First-principles data

NbTaC$_{2}$ in P$\bar{6}$m2, hexagonal, -1.6% (0001) biaxial strain / DFT (LDA) / strain component in the direction normal to (0001) 0.701 %
GaInS$_{2}$ in P4/mmm, tetragonal / RPBE / volume 21.8 Å3/atom
Bi$_{2}$Te$_{3}$ in R$\bar{3}$m, rhombohedral, at 4.5 GPa / DFT (LDA) / calculated lowest direct bandgap 0.169 eV [experimental value: Bi2Te3 (R-3m) at ambient pressure: smallest direct gap = 0.18 eV]
TaS$_{2}$, 2D slab / BLYP / vacuum work function 4.83 eV
Cu3In3Sb2 in Pmm2 / TPSS (remark: doubtful: it includes the strain energy of another functional's geometry) / heat of formation 0.14 eV per atom
Al$_{2}$CuCo in P3m1, trigonal / EAM (force field) (remark: doubtful: it relaxed to a cell whose proportions differ from the given one's by over 8%) / c$_{44}$ 33.70 GPa
Ga$_{4}$Al$_{2}$P$_{3}$As$_{3}$ in P1, triclinic, -3% uniaxial deformation along [010], cell otherwise fixed / r²SCAN+D3(BJ)-ATM / conduction-band effective mass 0.38 m₀
Mo$_{2}$W in Fmmm, orthorhombic, in the NbMo$_{2}$ lattice / DFT (PBE) / average DOS within approximately ±0.2 eV of the Fermi level 0.590 states/eV per atom / Fermi velocity averaged over the Fermi surface 6.869 10⁵ m/s
Cd$_{3}$Se$_{3}$O$_{10}$ in P2$_{1}$, monoclinic, -4.5% (010) biaxial strain / PET-MAD-S 1.6 (machine-learned potential) / volume 13.5 Å3/atom [experimental value: unstrained Cd3Se3O10 (P21): volume = 14.24 Å³/atom (293 K, diffraction)]
Cr$_{2}$CaB$_{2}$O$_{7}$ in R$\bar{3}$c, rhombohedral / PBE+U / maximum site-projected spin moment 2.830 μB
WZrO$_{5}$ in P1, triclinic / MACE-MPA-0 (machine-learned potential) / volume 15.0 Å3/atom
Sn3PbS2Se2, sheet, +1.5% biaxial strain in its plane / DFT (PBEsol) / average nearest-neighbour interatomic distance 2.639 Å / geometric thickness (center to center of the outermost atoms) 2.834 Å / minimum first-shell coordination distance d$_{min}$ of Pb 2.650 Å / largest Pb–ligand distance in the first coordination shell 3.102 Å
PbSiC$_{2}$ in P3m1, trigonal / DFT (PBE) / volume 14.3 Å3/atom
In$_{2}$PAs in P$\bar{4}$m2, tetragonal, at 4 GPa / SevenNet-l3i5 (machine-learned potential) (remark: without LO-TO splitting) / ω$_{max}$(Γ) 330 cm-1
Ga$_{5}$YN$_{6}$ in P3m1, trigonal / DFT (LDA) / conduction-band effective mass 0.20 m₀
NaMn3Co4O12 in Im-3 / DFT (r2SCAN) / maximum site-projected spin moment 3.770 μB
L12 Co$_{3}$Nb in Pm$\bar{3}$m, cubic, at 7.5 GPa / RPBE / calculated E$_{gap}$ 0.00 eV
CdMgTe$_{2}$ in P$\bar{4}$m2, tetragonal, under uniaxial strain of +1.2% in the [001] direction / PBE+D3(BJ) / volume 34.5 Å3/atom
Ti$_{2}$S$_{3}$Se in P3m1, trigonal / DFT (r2SCAN) (remark: doubtful: it includes the strain energy of another functional's geometry) / heat of formation -1.27 eV per atom
InGaAl2S6 in Cm / DFT (r2SCAN) (remark: doubtful) / harmonic average of the effective mass of holes over crystal directions 1.022 m₀
TiAlSnLaO$_{6}$ in F$\bar{4}$3m, cubic, under uniaxial strain of +2% in the [111] direction / DFT (PBE) (remark: doubtful: the cell's symmetry or starting geometry may have kept it from a lower structure) / conduction-band effective mass 1.44 m₀
beta-Li3N in P63/mmc, +2.25% biaxial strain in the (10-10) plane, other dimensions held / r²SCAN+D3(BJ) / calculated E$_{gap}$ 1.72 eV [experimental value: unstrained Li3N (hexagonal alpha-Li3N, P6/mmm): band gap = 2.18 eV (single crystal, optical measurement)]
InScYN$_{3}$ in P3m1, trigonal, -3% uniaxial deformation along [0001], cell otherwise fixed / DFT (LDA) / harmonic average of the effective mass of holes over crystal directions 0.589 m₀
TiSrO$_{3}$ in Amm2, orthorhombic, at 4.5 GPa / HSEsol / calculated E$_{gap}$ 3.27 eV [experimental value: TiSrO3 (Pm-3m) at ambient pressure: band gap = 3.31 eV (powder, diffuse reflectance)]